Simulation summary

| Crystal | Space group | System | observed | Functional | Cell volume per atom [Å3/atom] |
|---|---|---|---|---|---|
| Sr7Nb6O21 | R-3, #148 | - | volume 13.20 Å³/atom (diffraction) | PBEsol | 13.1 |
| Ba2AsBr | R-3m | - | - | r²SCAN | 39.0 |
| Hg4CdSe4S | I-4m2, #119 | - | - | r2SCAN+rVV10 | 28.2 |
| ScAlCO | R-3m, #166 | - | volume 11.55 Å³/atom (293 K, diffraction) | r2SCAN+rVV10 | 11.6 |
| praseodymium chromite (PrCrO3) | Pnma, #62 | - | PrCrO3 (Pm-3m): volume 11.77 Å³/atom (diffraction) | r2SCAN+rVV10 | 11.5 |
| ZrZn2Ga | P4/mmm | - | - | r²SCAN | 16.4 |
| Cr8Ti7SnF48 | I4/mmm, #139 | - | - | r2SCAN+U | 15.7 |
| Mn8Si | Fmm2, #42 | - | - | r²SCAN | 13.5 |
| spiroffite-type Co2Te3O8 | - | - | - | r2SCAN+U | 14.7 |
| Hf36F | P-3m1, #164 | ISPIN = 1 | - | r²SCAN | 21.9 |
| Hf2AsP | P6_3/mmc, #194 | - | - | r²SCAN | 19.0 |
| SrGe4O9 | P321 | - | volume 12.60 Å³/atom (293 K, diffraction) | HSE06 | 12.8 |